According to MS2, Ti3AlB [Pm-3m] ([110] axis strained uniaxially by -1.2%) has a density of electronic states g(E) within roughly 0.2 eV on either side of the Fermi level of 0.567 states/eV per atom.

According to RPBE, osbornite (titanium nitride) ((110) in-plane biaxial strain of +0.75%) has a density of electronic states g(E) within roughly 0.2 eV on either side of the Fermi level of 0.432 states/eV per atom and a mean Fermi velocity ⟨vF⟩ of 6.912 10⁵ m/s.

According to PBE+D3(BJ)+SOC, In [Im-3m] has a density of electronic states g(E) within roughly 0.2 eV on either side of the Fermi level of 0.481 states/eV per atom and a mean Fermi velocity ⟨vF⟩ of 13.61 10⁵ m/s.

At the DFT-PBEsol level, MgCdNF [P3m1] (same cell size and shape as MgZnNF) (remark: doubtful) shows a density of electronic states g(E) within roughly 0.2 eV on either side of the Fermi level of 0.117 states/eV per atom.

At the BLYP level, Sr2CdFeO4 [I4/mmm] ((100) in-plane biaxial strain of -2.4%) shows a density of electronic states g(E) within roughly 0.2 eV on either side of the Fermi level of 0.508 states/eV per atom, a degree of spin polarisation around EF of -71.15 % and a highest spin magnetic moment among all atomic sites of 2.440 μB.

According to rev-vdW-DF2, PdMoTe4 [P2/m] (on the lattice of PtMoTe4) has a density of electronic states g(E) within roughly 0.2 eV on either side of the Fermi level of 0.734 states/eV per atom.

According to DFT-r2SCAN, Y2VAs2O2 [P-6m2] (at 2.5 gigapascals) has a density of electronic states g(E) within roughly 0.2 eV on either side of the Fermi level of 0.260 states/eV per atom, a degree of spin polarisation around EF of 94.98 % and a highest spin magnetic moment among all atomic sites of 1.889 μB.

At the LDA (VWN) level, AuAlGa [F-43m] shows a density of electronic states g(E) within roughly 0.2 eV on either side of the Fermi level of 0.295 states/eV per atom and a mean Fermi velocity ⟨vF⟩ of 11.37 10⁵ m/s.

According to WC, tungsten dioxide [P42/mnm] (same cell size and shape as SnO2) has a density of electronic states g(E) within roughly 0.2 eV on either side of the Fermi level of 0.921 states/eV per atom.

At the DFT-PBEsol level, PtInSn [F-43m] (+3.6% uniaxial strain along [001]) shows a density of electronic states g(E) within roughly 0.2 eV on either side of the Fermi level of 0.320 states/eV per atom, a mean Fermi velocity ⟨vF⟩ of 10.15 10⁵ m/s, a strain-induced change in total energy of 8.100 meV per atom and a uniaxial stress σ (positive in tension) of 3.237 GPa.

At the DFT-PBE level, beta-manganese dioxide ([110] axis strained uniaxially by +2.25%) shows a density of electronic states g(E) within roughly 0.2 eV on either side of the Fermi level of 0.220 states/eV per atom and a highest spin magnetic moment among all atomic sites of 2.475 μB. Measurements on unstrained MnO2 (P42/mnm) find an ordered moment of 2.34 μB (for Mn).

At the DFT-PBE level, Al2TeSe [Fmmm] shows a density of electronic states g(E) within roughly 0.2 eV on either side of the Fermi level of 0.094 states/eV per atom.

According to DFT-PBEsol, Hf9Nb [P-6m2] (at 10 gigapascals) has a density of electronic states g(E) within roughly 0.2 eV on either side of the Fermi level of 0.968 states/eV per atom.

At the DFT-PBEsol level, nickel arsenic sulfide [Immm] shows a density of electronic states g(E) within roughly 0.2 eV on either side of the Fermi level of 0.352 states/eV per atom.

According to MS2, NiAl2 [P-3m1] ((0001)-plane biaxial strain: +1.5%, cell clamped out of plane) has a density of electronic states g(E) within roughly 0.2 eV on either side of the Fermi level of 0.411 states/eV per atom, a strain-induced change in total energy of 5.310 meV per atom and a mean biaxial stress (tension positive) of 3.984 GPa.

According to DFT-PBEsol, indium arsenide [Immm] (same cell size and shape as InSb) has a density of electronic states g(E) within roughly 0.2 eV on either side of the Fermi level of 0.450 states/eV per atom and a mean Fermi velocity ⟨vF⟩ of 10.20 10⁵ m/s.